formula, symmetry, case, functional, remark, result, measured
Al3CoTa2, No. 166, -0.5% [11-20] uniaxial strain, r2SCAN+rVV10, -, mean density of states in a window of roughly ±0.2 eV centred on E_F 0.737 states/eV per atom; strain energy per atom 0.334 meV/atom; uniaxial stress (tension positive) -1.511 GPa, -
BiNb3, No. 223, -, DFT (r2SCAN), -, mean density of states in a window of roughly ±0.2 eV centred on E_F 0.368 states/eV per atom; isotropic shear modulus μ (Hill approximation) 71.51 GPa; polycrystalline Young's modulus (Hill) 188.0 GPa; elastic tensor component C11 305.4 GPa; elastic tensor component C12 100.4 GPa; elastic tensor component C44 56.02 GPa, -
Ga3Cu2InO6, No. 12, -, HSE12s, -, volume 11.6 Å³/atom, -
AlGa2MgSr, No. 119, -, DFT (PBEsol), without LO-TO splitting, highest phonon wavenumber at q = 0 (without LO–TO splitting) 267 cm⁻¹, -
AuCuBa2O4, No. 123, -, DFT (PBEsol), doubtful, magnetic moment 0.06 Bohr magnetons per atom, -
IrBa2H5, No. 107, -, DFT (PBEsol), -, elastic tensor component C33 73.51 GPa; elastic tensor component C44 15.34 GPa; ν_H 0.296; v_L (polycrystal) 3.208 km/s; v_t (polycrystal) 1.725 km/s; Debye temperature (elastic) 228.4 K, -
AlB5Sb5As, No. 6, -, DFT (r2SCAN), -, ΔE_f 0.23 eV atom⁻¹, -
ScLuS2O6ClF, No. 6, -, hybrid DFT (HSE06), doubtful: it includes the strain energy of another functional's geometry, enthalpy of mixing ΔH_mix from the Pm end members Sc2S2O6ClF and Lu2S2O6ClF 1.583 meV/atom, -
Pt3Sb, No. 194, at the lattice parameters of Rh3Sb, DFT (r2SCAN), -, mean density of states in a window of roughly ±0.2 eV centred on E_F 0.612 states/eV per atom, -
ScK2RbCl6, No. 148, +0.5% [11-20] uniaxial strain, hybrid DFT (HSE06), -, calculated direct band gap 5.910 eV, -
AlAgAu2, No. 123, at the lattice parameters of Au2AgZn, AM05, -, mean density of states in a window of roughly ±0.2 eV centred on E_F 0.245 states/eV per atom; Fermi-surface average of v_F 10.56 10⁵ m/s, -
B3N2As, No. 119, +2.25% [110] uniaxial strain, DFT (PBEsol), without LO-TO splitting, highest phonon wavenumber at q = 0 (without LO–TO splitting) 978 cm⁻¹, -
KAgSe, P4/nmm, +1.8% shear strain between [001] and [110], hybrid DFT (HSE06), -, calculated direct band gap 1.367 eV; strain energy per atom 0.351 meV/atom; shear stress 0.236 GPa, -
rhombohedral molybdenum disulfide, -, -, rev-vdW-DF2, -, volume 17.9 Å³/atom, volume 17.61 Å³/atom (diffraction)
Al2AgLi, No. 123, at the lattice parameters of PdAgAl2, hybrid DFT (HSE06), -, calculated band gap 0.00 eV, -
Cd4K2Cs2AsP3, No. 8, under an applied pressure of 0.5 GPa, DFT (PBEsol), -, lowest optical phonon frequency at Γ (imaginary shown as negative) 39.70 cm⁻¹, -